First-principles data

1. CsAg5Te3 (space group P42/mnm, no. 136): r2SCAN+rVV10 net magnetization 0.00 μB per atom
2. Cr2Mn2Ge2N (space group I-4m2, no. 119): r2SCAN+rVV10 shear modulus 35 GPa, Young's modulus 93 GPa
3. quadruple perovskite calcium copper ruthenate: PBE ΔEf -1.06 eV atom⁻¹
4. FePO4 (space group Fddd): r²SCAN atomic volume 23.2 Å³/atom; vs observed: FePO4 (P3121): volume 13.66 Å³/atom (293 K, diffraction)
5. Rb2K2PdH4 (space group I4/mmm): HSE06 theoretical E_gap 1.54 eV
6. lead hexaselenohypodiphosphate (Pb2P2Se6) (space group P21/c, no. 14): HSE06+D3 theoretical E_gap 2.23 eV; vs observed: band gap 1.88 eV
7. Sc4Ir7Si6 (space group Im-3m, no. 229), compare: elements: PBE Eg (PBE) 0.00 eV
8. NbCl4 (space group C2/m): HSE06 theoretical lowest direct bandgap 2.07 eV
9. stibnite (Sb2S3) (space group Pnma): r²SCAN ΔEf -0.30 eV atom⁻¹; vs observed: formation enthalpy -36 kcal/mol (298 K)
10. ScTaFeSi2 (space group C2/m, no. 12): r²SCAN atomic volume 14.8 Å³/atom
11. HoMg (space group Pm-3m): PBE atomic volume 26.9 Å³/atom; vs observed: volume 26.54 Å³/atom (diffraction)
12. YAlF6 (space group Imma, no. 74): HSE06 theoretical lowest direct bandgap 9.74 eV